Compound	Space group	Case	Method	Remark	Result	expt.
Mo5NbTa2	C2/m	-	PBEsol	-	elastic Debye temperature 386.4 K	-
C2GaGeNb4	P-6m2	-	r²SCAN	-	resistivity at 300 K 25.7 μΩ cm	-
BaBi2O2S3Sr	Cm	-	r²SCAN	-	lowest optical phonon at the zone centre (negative if imaginary) 45.57 cm⁻¹	-
Cd5OSe4	I-4m2	lattice fixed to that of Cd5OS4	LDA	-	calculated band gap 0.25 eV	-
AuCs3Rb2Sb2	R-3m	-	HISS	-	calculated smallest direct gap 2.096 eV	-
GaAl2P2N	Imm2	-	PET-OMAD-S+D3(BJ) (machine-learned potential)	without LO-TO splitting	highest zone-center phonon 546 cm-1	-
Y2PbSnO6	R-3	-	PET-MAD-S 1.6 (machine-learned potential)	without LO-TO splitting	highest zone-center phonon 638 cm-1	-
ZnIn2S2Se2	P1	at 2 GPa	PET-OMat-S+D3(BJ) (machine-learned potential)	-	volume 23.9 Å³/atom	-
Y2ZrN3	P-3m1	at 8 GPa	PBEsol	without LO-TO splitting	highest zone-center phonon 534 cm-1	-
Ga3In3SSe5	Cm	biaxially strained by +1% in the (001) plane	r2SCAN+D3(BJ)	-	longest distance from S to its first shell of neighbours 2.397 Å; strain normal to the (001) plane -0.411 %	-
Br3F2NbRb2Se	Fmm2	-	PBEsol	-	electron effective mass 1.64 m_e	-
CaLa2NPt	P4/mmm	-	PET-MAD-S 1.6 (machine-learned potential)	-	volume 23.2 Å³/atom	-
ordered Zr0.5Ti0.5O2	C2	biaxially strained by +3% in the (001) plane	PBEsol	-	calculated smallest direct gap 3.316 eV	unstrained Zr0.5Ti0.5O2 (alloy, Pbcn): band gap 3.65 eV (diffuse reflectance at room temperature)
In2Mg6N	Fm-3m	-	PET-OMAD-S (machine-learned potential)	-	bulk modulus 50 GPa	-
Cu3In2O6Y	C2/m	-	r²SCAN	doubtful	hole mass (harmonic mean over directions) 3.376 m_e	-
Ba4CoCuO6	C2/m	-	PBEsol	-	volume 16.8 Å³/atom	-